## trigonal Zn2STe (space group P3m1), uniaxial strain ∥ [0001]: +3%
sX-LDA results
calculated minimum direct band gap: 0.778 eV

## YGa3N4 (space group Pmm2)
DD-r2SCANH results
calculated minimum direct band gap: 3.215 eV

## SrAl4O7 (space group C2/c), -1% uniaxial strain along [010]
HSE06 hybrid DFT results
calculated minimum direct band gap: 5.609 eV
measured: SrAl4O7 (C2/c): optical gap 5.11 eV (powder, doped with 15% Dy3+, combustion synthesis, UV absorption)

## monoclinic Zn4CaO5 (space group C2/m)
r2SCAN+D3(BJ) results
calculated minimum direct band gap: 2.107 eV

## cubic BP
PBEsol+D3(BJ) results
calculated minimum direct band gap: 3.414 eV
measured: BP (F-43m): smallest direct gap 4.25 eV (film, photo- and electroreflectance)

## tetragonal GaInCu2Te4 (space group I-4), biaxially strained by +2.25% in the (110) plane
HSE06 hybrid DFT results
calculated minimum direct band gap: 0.951 eV
E(ε) − E(0): 8.537 meV atom⁻¹
average in-plane stress (tensile positive): 2.034 GPa
measured: GaInCu2Te4 (alloy, I-42d): band gap 1.27 eV (film, optical absorption)

## K2NiF4-type ZnRb2F4 (space group I4/mmm)
HSEsol+SOC results
calculated minimum direct band gap: 7.914 eV

## trigonal AlYN2 (space group P3m1)
DD-RSH-CAM results
calculated minimum direct band gap: 3.869 eV

## monoclinic AlBiO3 (space group Cm), at the lattice parameters of BiGaO3
HSE06 hybrid DFT results
calculated minimum direct band gap: 4.172 eV

## cubic AlSc3N4 (space group Pm-3m), biaxially strained by +4.5% in the (001) plane
HSE06 hybrid DFT results
calculated minimum direct band gap: 1.404 eV
E(ε) − E(0): 52.82 meV atom⁻¹
average in-plane stress (tensile positive): 15.83 GPa

## orthorhombic CdGePAs (space group I2_12_12_1)
HSE06 hybrid DFT results
calculated minimum direct band gap: 1.085 eV

## Cu2InAlS2Se2 (space group C2)
M06-2X results
calculated minimum direct band gap: 4.679 eV